USSe (space group Pnma), +1% uniaxial strain along [100] | GGA-PBEsol | calculated band gap E_g 0.0 eV
tetragonal MnFe3Ni12 (space group P4/mmm), fixed MnPd3Ni12 cell | HSE | calculated band gap E_g 0.0 eV
wolframite-type NiMoO4 (space group P2/c), -3% biaxial strain in (001), no Poisson relaxation | PBEsol+DMFT | calculated band gap E_g 2.4 eV; vs expt.: unstrained NiMoO4 (P2/c): band gap = 1.7 eV (polycrystal, 295 K, optical reflectance edge)
triclinic C15H10Te2 (space group P-1) | r2SCAN-L | calculated band gap E_g 0.5 eV